Simulation summary

## K₂Li₄SbAs (#25), +2.25% biaxial strain in the (001) plane
GGA-PBEsol results
calculated energy band gap: 0.77 eV

## double perovskite barium magnesium tungstate (#225)
HSE06 results
calculated energy band gap: 4.37 eV

## KLaTe4 (P4/nbm)
HSE06 results
calculated energy band gap: 0.88 eV

## MgTiN₂ (#122)
PBEsol+DMFT results
calculated energy band gap: 3.22 eV

## InGa3Al4As8 (R3m)
HSE06 results
calculated energy band gap: 1.44 eV

## CoCrRhSe4 (Cm)
GGA-PBEsol results
calculated energy band gap: 0.00 eV

## Zr₈W (#139), +1% biaxial strain in the (001) plane, other dimensions held
HSE06 results
calculated energy band gap: 0.00 eV

## Mg₄SnSe₂Te₃ (#160)
HSE06 results
calculated energy band gap: 0.37 eV

## AgAlHfSe₄ (#82)
r²SCAN results
calculated energy band gap: 2.08 eV

## ordered In₀.₄Ga₀.₆P (#44), +1.6% biaxial strain in the (100) plane
DD-RSH-CAM results
calculated energy band gap: 1.63 eV
experimental value: In0.4Ga0.6P (alloy, F-43m): band gap 1.85 eV (approximate, 30-35 nm film made by In ion implantation into GaP(111) and annealing)

## Ba2TiO3H (Immm)
HSE06 results
calculated energy band gap: 0.00 eV

## Ca₃CdZn₂N₂As₂ (#6)
LDA results
calculated energy band gap: 0.00 eV

## Hf₆Zn₄InPb (#139), +3% biaxial strain in the (001) plane
HSEsol results
calculated energy band gap: 0.00 eV

## CS₁₄ (#166), at 3 GPa
HSE06+D3(BJ) results
calculated energy band gap: 3.22 eV

## MoCoSi (#62)
r²SCAN results
calculated energy band gap: 0.00 eV

## CrVO4-type gallium(III) phosphate
HSE06 results
calculated energy band gap: 5.31 eV
experimental value: GaPO4 (P3121): band gap 7.1 eV

## La₃Mg₄Lu (#123), +0.75% biaxial strain in the (001) plane
r²SCAN results
calculated energy band gap: 0.00 eV

## La4Cu4O4SSe3 (P4mm)
evGW0@PBEsol results
calculated energy band gap: 2.71 eV

## matlockite-type yttrium oxide chloride
PBEsol+SOC results
calculated energy band gap: 4.82 eV

## CsScH₂P₂O₈ (#14), +4.5% uniaxial strain along [100], other dimensions held
HSE06 results
calculated energy band gap: 6.79 eV

## GaNbF₈ (#38), on the lattice of InNbF8
DD-RSH-CAM results
calculated energy band gap: 9.12 eV

## MgHfTiAg (#99)
HSE06 results
calculated energy band gap: 0.00 eV

## Ta₂MoOs (#225), +1.5% biaxial strain in the (111) plane
HSE06 results
calculated energy band gap: 0.00 eV

## Pt₂NiZn (#139), spins alternating (110) planes
HSE06 results
calculated energy band gap: 0.00 eV